{"compound": "anatase-type ZrO2", "system": "-1% (001) biaxial strain", "measured": "unstrained ZrO2 (phase not stated): band gap 6.0 eV (298 K)", "method": "r²SCAN", "calculated band gap [eV]": 4.62}
{"compound": "Na2CaH2Cl2", "space_group": "P4/mmm", "method": "r2SCAN+rVV10", "hole effective mass m_h* harmonically averaged over directions [m₀]": 1.159}
{"compound": "InGaAsSb", "space_group": "Pmm2", "method": "PET-OMat-S (machine-learned potential)", "formation energy from the elements [eV per atom]": -0.17}
{"compound": "GeBi2S2Te2", "system": "sheet, +3.2% uniaxial strain in its plane, at right angles to a shortest lattice vector", "method": "PET-OMat-S (machine-learned potential)", "remark": "without LO-TO splitting", "highest-frequency Γ mode without LO–TO splitting [cm-1]": 214}
{"compound": "ZnRuAs2", "space_group": "R3m", "method": "GGA-PBE", "calculated band gap [eV]": 0.00}
{"compound": "ordered Ba0.5Ca0.5HfO3", "space_group": "I-42m", "method": "MACE-MPA-0+D3(BJ) (machine-learned potential)", "remark": "without LO-TO splitting", "highest-frequency Γ mode without LO–TO splitting [cm-1]": 788}
{"compound": "HgZn7SeTe7", "space_group": "Pm", "system": "-1% uniaxial strain along [001]", "method": "GGA-PBE", "mean atomic volume [Å³/atom]": 29.5}
{"compound": "Cu2ScGaO4", "space_group": "P-3m1", "system": "at 3 GPa", "method": "HSEsol", "calculated E_g^dir [eV]": 3.734}
{"compound": "MnTe", "space_group": "P6_3/mmc", "system": "+2.4% (0001) biaxial strain", "measured": "unstrained MnTe (NiAs type, P63/mmc): a = 4.12, c = 6.69 Å; unstrained MnTe (hexagonal, P63/mmc): density 6 g/cm³ (298 K)", "method": "GGA-PBEsol", "a-axis lattice constant [Å]": 4.068, "unit-cell edge length c [Å]": 6.072, "ρ [g/cm³]": 6.968, "average nearest-neighbor distance [Å]": 2.796, "shortest Mn–neighbor distance in the first coordination shell [Å]": 2.796, "distance from Mn to its farthest first-shell neighbor [Å]": 3.036}
{"compound": "Pt2Si", "space_group": "P63/mmc", "system": "at 3 GPa", "measured": "Pt2Si (α, ZrH2 type, I4/mmm) at ambient pressure: density 15.196 g/cm³ (at 34 at.% Si, X-ray density)", "method": "GGA-PBE", "a-axis lattice constant [Å]": 4.075, "ρ [g/cm³]": 15.50, "average nearest-neighbor distance [Å]": 2.509, "shortest Si–neighbor distance in the first coordination shell [Å]": 2.353, "distance from Si to its farthest first-shell neighbor [Å]": 2.353, "volume change [%]": -1.677}
{"compound": "YSc2InN4", "space_group": "I-4m2", "system": "+1.5% (001) biaxial strain", "method": "GGA-PBEsol", "a-axis lattice constant [Å]": 4.698, "unit-cell edge length c [Å]": 9.153, "ρ [g/cm³]": 5.749, "average nearest-neighbor distance [Å]": 2.237, "shortest N–neighbor distance in the first coordination shell [Å]": 2.190, "distance from N to its farthest first-shell neighbor [Å]": 2.387}
{"compound": "Rb5PI2", "space_group": "P4/mmm", "method": "PET-MAD-S 1.6 (machine-learned potential)", "remark": "doubtful: it relaxed to a cell whose proportions differ from the given one's by over 8%", "formation energy from the elements [eV per atom]": -0.90}
{"compound": "NiAl", "space_group": "P213", "measured": "NiAl (CsCl structure, Pm-3m): band gap 0 eV (metallic, no gap)", "method": "r²SCAN", "calculated band gap [eV]": 0.00}
{"compound": "ordered W0.5Mo0.5", "space_group": "Cmmm", "method": "GGA-PBE", "remark": "without LO-TO splitting", "highest-frequency Γ mode without LO–TO splitting [cm-1]": 243}
{"compound": "1T-TaS2", "system": "+1% strain applied along the [1-100] axis", "method": "GGA-PBEsol", "DOS near E_F (about ±0.2 eV) [states/eV per atom]": 0.482, "average band velocity magnitude at E_F [10⁵ m/s]": 5.458}
{"compound": "ordered In0.5Ga0.5P0.75Sb0.25", "space_group": "Cm", "method": "GGA-PBEsol", "formation energy from the elements [eV per atom]": -0.19}
{"compound": "MnFeCoSi", "space_group": "I-4", "method": "GGA-PBE", "a-axis lattice constant [Å]": 9.096, "unit-cell edge length c [Å]": 4.613}
{"compound": "Hf2CN", "space_group": "Pmmn", "system": "-1.6% (100) biaxial strain", "method": "GGA-PBE", "DOS near E_F (about ±0.2 eV) [states/eV per atom]": 0.194, "strain energy [meV atom⁻¹]": 12.01, "⟨σ_∥⟩ (tension positive) [GPa]": -9.704}
{"compound": "KGaF4", "space_group": "I-4m2", "method": "revTPSS", "calculated band gap [eV]": 5.56}
{"compound": "La2Ti2O7", "space_group": "Cmc21", "system": "+3% biaxial strain in the (001) plane", "method": "GGA-PBEsol", "CBM effective mass [m₀]": 1.19}
{"compound": "K2La2Ti3O10", "space_group": "I4/mmm", "method": "GGA-PBE", "calculated E_g^dir [eV]": 2.245}
{"compound": "HfNbSi4", "space_group": "F222", "method": "r²SCAN", "remark": "doubtful: it includes the strain energy of another functional's geometry", "formation energy from the elements [eV per atom]": -0.50}
{"compound": "phenacite-type Ge3N4", "system": "-1.6% strain applied along the [0001] axis", "measured": "unstrained Ge3N4 (Fd-3m): highest zone-centre phonon 854 cm⁻¹ (polycrystal, Raman)", "method": "GGA-PBE", "remark": "without LO-TO splitting", "highest-frequency Γ mode without LO–TO splitting [cm-1]": 880}
{"compound": "K2NiCl4", "space_group": "P4/mmm", "method": "optB88-vdW", "remark": "doubtful", "hole effective mass m_h* harmonically averaged over directions [m₀]": 4.988}
{"compound": "B3N2P", "space_group": "Cm", "method": "MACE-MPA-0+D3(BJ) (machine-learned potential)", "remark": "doubtful: it relaxed to a cell whose proportions differ from the given one's by over 8%", "incompressibility [GPa]": 231}
{"compound": "EuFe4Al8", "space_group": "I4/mmm", "method": "PBE+U", "total magnetic moment per atom [μ_B/atom]": 0.07}
{"compound": "Bi2Mn2O3Se2", "space_group": "I4/mmm", "system": "+3% [100] uniaxial strain, lateral dimensions fixed", "method": "GGA-PBE", "remark": "not the ground state", "average nearest-neighbor distance [Å]": 2.339, "shortest Bi–neighbor distance in the first coordination shell [Å]": 2.364, "distance from Bi to its farthest first-shell neighbor [Å]": 2.396}
{"compound": "AgInCl4", "space_group": "C2/m", "system": "+1.5% (100) biaxial strain", "method": "PBE+D3(BJ)", "mean atomic volume [Å³/atom]": 25.5}
{"compound": "Cu2CdSnO4", "space_group": "C2/m", "system": "+0.75% (001) biaxial strain", "method": "r²SCAN", "calculated E_g^dir [eV]": 0.632}
{"compound": "AuCuCd2Pb2", "space_group": "F222", "system": "+3% [001] uniaxial strain, lateral dimensions fixed", "method": "PET-OMAD-S (machine-learned potential)", "strain energy [meV atom⁻¹]": 3.552, "longitudinal stress in uniaxial tension (+) or compression (−) [GPa]": 1.725}
{"compound": "LiMg6CrO8", "space_group": "P4/mmm", "method": "GGA-PBE", "total magnetic moment per atom [μ_B/atom]": 0.19}
{"compound": "rock-salt RbBr", "system": "+3% biaxial strain parallel to (110), zero out-of-plane strain", "measured": "unstrained RbBr (Fm-3m): band gap 7.7 eV (single crystal)", "method": "GGA-PBEsol", "calculated E_g^dir [eV]": 4.089}